Computed values

CsSrH₂F (P4/mmm), under an applied pressure of 0.5 GPa by DFT-r2SCAN => lattice parameter along the a axis 4.807 angstrom, c 4.753 angstrom, density 3.651 g cm⁻³, average nearest-neighbour interatomic distance 2.588 angstrom, shortest H–neighbor distance in the first coordination shell 2.404 angstrom, longest H–X distance (X = first-shell neighbor) 2.404 angstrom
CaNi₄O₈ (R3̄m), -1.5% [0001] uniaxial strain by DFT-r2SCAN => lattice parameter along the a axis 5.668 angstrom, c 16.44 angstrom, density 4.387 g cm⁻³, average nearest-neighbour interatomic distance 1.917 angstrom, shortest Ca–neighbor distance in the first coordination shell 2.341 angstrom, longest Ca–X distance (X = first-shell neighbor) 2.341 angstrom
GaAl₃Sb₃As (Pmm2), biaxially strained by -0.75% in the (100) plane by DFT-HSE06 => lattice parameter along the a axis 4.299 angstrom, lattice parameter b 8.497 angstrom, c 5.984 angstrom, density 4.489 g cm⁻³, average nearest-neighbour interatomic distance 2.561 angstrom, shortest As–neighbor distance in the first coordination shell 2.469 angstrom
Ta₂W₂Ru (Fmmm) by DFT-r2SCAN => lattice parameter along the a axis 4.504 angstrom, lattice parameter b 4.505 angstrom, c 15.99 angstrom, density 17.01 g cm⁻³, average nearest-neighbour interatomic distance 2.742 angstrom, average distance between Ru and its 8 nearest neighbours 2.752 angstrom
ordered BaSe₀.₂₅Te₀.₇₅ (Pmmm), under an applied pressure of 3 GPa by DFT-r2SCAN => lattice parameter along the a axis 4.786 angstrom, lattice parameter b 6.794 angstrom, c 9.607 angstrom, density 5.375 g cm⁻³, average nearest-neighbour interatomic distance 3.356 angstrom, shortest Ba–neighbor distance in the first coordination shell 3.304 angstrom
Cd3Hg2S5 (R3m) by DFT-r2SCAN => lattice parameter along the a axis 4.172 angstrom, c 51.03 angstrom, density 5.819 g cm⁻³, average nearest-neighbour interatomic distance 2.551 angstrom
ordered Sn₀.₃₇₅Ge₀.₆₂₅ (Amm2) by DFT-r2SCAN => lattice parameter along the a axis 4.261 angstrom, lattice parameter b 8.492 angstrom, c 12.10 angstrom, density 5.455 g cm⁻³, average nearest-neighbour interatomic distance 2.559 angstrom
Cd₅SSeTe₃ (R3m) by DFT-HSE06 => lattice parameter along the a axis 4.484 angstrom, c 55.05 angstrom, density 5.486 g cm⁻³, average nearest-neighbour interatomic distance 2.698 angstrom, shortest Se–neighbor distance in the first coordination shell 2.656 angstrom, longest Se–X distance (X = first-shell neighbor) 2.710 angstrom
ZrAuAg₂ (I4̄m2) by DFT-r2SCAN => lattice parameter along the a axis 4.460 angstrom, c 7.373 angstrom, density 11.41 g cm⁻³, average nearest-neighbour interatomic distance 2.893 angstrom
Ti₄PAsBiSb (P2/m), biaxially strained by -1.5% in the (001) plane by DFT-r2SCAN => lattice parameter along the a axis 6.387 angstrom, lattice parameter b 3.633 angstrom, c 6.856 angstrom, density 6.888 g cm⁻³, average nearest-neighbour interatomic distance 2.536 angstrom, shortest P–neighbor distance in the first coordination shell 2.381 angstrom
AcSBr (P4/nmm) by DFT-r2SCAN => lattice parameter along the a axis 5.127 angstrom, c 7.339 angstrom, density 5.836 g cm⁻³, average nearest-neighbour interatomic distance 3.099 angstrom, shortest S–neighbor distance in the first coordination shell 2.969 angstrom, longest S–X distance (X = first-shell neighbor) 2.969 angstrom
Rb₂KAu₃Bi₂ (R3̄m) by DFT-PBEsol => lattice parameter along the a axis 6.341 angstrom, c 22.19 angstrom, density 7.859 g cm⁻³, average nearest-neighbour interatomic distance 3.096 angstrom, shortest K–neighbor distance in the first coordination shell 4.011 angstrom, longest K–X distance (X = first-shell neighbor) 4.150 angstrom
HfSnS4 (P3m1), +3% uniaxial strain along [1-100] by HSE06+D3 => lattice parameter along the a axis 3.709 angstrom, c 12.09 angstrom, density 4.995 g cm⁻³, average nearest-neighbour interatomic distance 2.542 angstrom, shortest S–neighbor distance in the first coordination shell 2.536 angstrom, longest S–X distance (X = first-shell neighbor) 2.597 angstrom
SnSe₂O₆ (P2₁/c), biaxially strained by +2.4% in the (100) plane by DFT-HSE06 => lattice parameter along the a axis 4.874 angstrom, lattice parameter b 8.785 angstrom, c 7.367 angstrom, density 4.341 g cm⁻³, average nearest-neighbour interatomic distance 1.733 angstrom, shortest O–neighbor distance in the first coordination shell 1.688 angstrom [measured: SnSe2O6 (P21/c): a = 4.784, b = 8.529, c = 6.943 Å (single crystal, single-crystal X-ray diffraction, on the paper's own axes); unstrained SnSe2O6 (β, monoclinic, P21/c): density 4.68 g/cm³ (single crystal, calculated from X-ray cell)]
TaAs (tantalum arsenide) (I4₁md) by DFT-PBEsol => lattice parameter along the a axis 3.432 angstrom, c 11.60 angstrom, density 12.44 g cm⁻³, average nearest-neighbour interatomic distance 2.597 angstrom, shortest Ta–neighbor distance in the first coordination shell 2.597 angstrom, longest Ta–X distance (X = first-shell neighbor) 2.607 angstrom [measured: a = 3.437, c = 11.656 Å (NbAs type)]
kesterite Cu2ZnSnSe4 (I-4), at 1.5 GPa by DFT-r2SCAN => lattice parameter along the a axis 5.657 angstrom, c 11.30 angstrom, density 5.758 g cm⁻³, average nearest-neighbour interatomic distance 2.422 angstrom, shortest Sn–neighbor distance in the first coordination shell 2.570 angstrom, longest Sn–X distance (X = first-shell neighbor) 2.570 angstrom [measured: Cu2ZnSnSe4 (tetragonal, I-4) at ambient pressure: a = 5.688 Å, density 5.62 g/cm³ (experimental)]
Li2AlGaI8 (C2), +1.5% uniaxial strain along [001] by DFT-r2SCAN => lattice parameter along the a axis 9.309 angstrom, lattice parameter b 11.39 angstrom, c 9.425 angstrom, density 3.743 g cm⁻³, average nearest-neighbour interatomic distance 2.602 angstrom, shortest Li–neighbor distance in the first coordination shell 2.791 angstrom
IrNiGe4 (P4/mmm) by DFT-r2SCAN => lattice parameter along the a axis 4.116 angstrom, c 5.739 angstrom, density 9.245 g cm⁻³, average nearest-neighbour interatomic distance 2.486 angstrom, average distance between Ni and its 8 nearest neighbours 2.474 angstrom
ZrSn₂S₃Se₃ (P3m1), +1.5% [112̄0] uniaxial strain by r²SCAN+D3(BJ) => lattice parameter along the a axis 3.742 angstrom, c 18.11 angstrom, density 4.960 g cm⁻³, average nearest-neighbour interatomic distance 2.611 angstrom, shortest Sn–neighbor distance in the first coordination shell 2.584 angstrom, longest Sn–X distance (X = first-shell neighbor) 2.697 angstrom
ordered Zn₀.₅Hg₀.₅O (C2/c), biaxially strained by -3% in the (001) plane by DFT-r2SCAN => lattice parameter along the a axis 12.20 angstrom, lattice parameter b 3.049 angstrom, c 5.801 angstrom, density 9.544 g cm⁻³, average nearest-neighbour interatomic distance 2.018 angstrom, shortest Hg–neighbor distance in the first coordination shell 2.008 angstrom
BaAg₂SnS₂Se₂ (C2), biaxially strained by +2% in the (001) plane by DFT-HSE06 => lattice parameter along the a axis 11.11 angstrom, lattice parameter b 7.588 angstrom, c 6.977 angstrom, density 5.157 g cm⁻³, average nearest-neighbour interatomic distance 2.576 angstrom, shortest Ag–neighbor distance in the first coordination shell 2.462 angstrom
YInGa₂N₄ (I4̄) by DFT-r2SCAN => lattice parameter along the a axis 4.891 angstrom, c 9.269 angstrom, density 5.980 g cm⁻³, average nearest-neighbour interatomic distance 2.025 angstrom
Ti4MoRu3 (P4/mmm) by DFT-PBEsol => lattice parameter along the a axis 3.055 angstrom, c 12.36 angstrom, density 8.503 g cm⁻³, average nearest-neighbour interatomic distance 2.647 angstrom
Pb₃CdSnS₅ (R3m), +0.5% [0001] uniaxial strain by DFT-HSE06 => lattice parameter along the a axis 4.117 angstrom, c 50.78 angstrom, density 6.770 g cm⁻³, average nearest-neighbour interatomic distance 2.891 angstrom, shortest Sn–neighbor distance in the first coordination shell 2.897 angstrom, longest Sn–X distance (X = first-shell neighbor) 2.912 angstrom
Mg₆TiO₈ (Fm3̄m) by DFT-HSE06 => lattice parameter along the a axis 8.423 angstrom, density 3.575 g cm⁻³, average nearest-neighbour interatomic distance 2.031 angstrom, shortest O–neighbor distance in the first coordination shell 1.945 angstrom, longest O–X distance (X = first-shell neighbor) 2.112 angstrom
In₃GaPSb₃ (R3m), under an applied pressure of 1 GPa by DFT-r2SCAN => lattice parameter along the a axis 4.417 angstrom, c 43.45 angstrom, density 5.499 g cm⁻³, average nearest-neighbour interatomic distance 2.653 angstrom, shortest Ga–neighbor distance in the first coordination shell 2.636 angstrom, longest Ga–X distance (X = first-shell neighbor) 2.683 angstrom
MgLa2TiO6 (C2/m) by DFT-r2SCAN => lattice parameter along the a axis 9.626 angstrom, lattice parameter b 5.537 angstrom, c 5.593 angstrom, density 6.093 g cm⁻³, average nearest-neighbour interatomic distance 2.049 angstrom, lattice parameter β (conventional cell) 125.4 deg
TaAu3 (P-6m2) by DFT-r2SCAN => lattice parameter along the a axis 2.943 angstrom, c 9.414 angstrom, density 18.16 g cm⁻³, average nearest-neighbour interatomic distance 2.866 angstrom
Al2Sn2Se3S (Fmm2), -4.5% uniaxial strain along [010] by DFT-r2SCAN => lattice parameter along the a axis 6.234 angstrom, lattice parameter b 10.67 angstrom, c 12.17 angstrom, density 4.598 g cm⁻³, average nearest-neighbour interatomic distance 2.482 angstrom, shortest Se–neighbor distance in the first coordination shell 2.400 angstrom
orthorhombic perovskite barium metaplumbate by DFT-PBEsol => lattice parameter along the a axis 6.022 angstrom, lattice parameter b 8.513 angstrom, c 6.112 angstrom, density 8.322 g cm⁻³, average nearest-neighbour interatomic distance 2.270 angstrom, average distance between Pb and its 6 nearest neighbours 2.176 angstrom [measured: a = 6.007, b = 8.476, c = 6.063 Å (diffraction, on the paper's own axes); BaPbO3 (perovskite type): density 8.352 g/cm³ (X-ray cell volume)]
Ti6In2O (P-3m1) by DFT-r2SCAN => lattice parameter along the a axis 5.916 angstrom, c 4.787 angstrom, density 6.098 g cm⁻³, average nearest-neighbour interatomic distance 2.294 angstrom
YRuZn₂ (I4/mmm) by DFT-r2SCAN => lattice parameter along the a axis 4.042 angstrom, c 8.192 angstrom, density 7.957 g cm⁻³, average nearest-neighbour interatomic distance 2.858 angstrom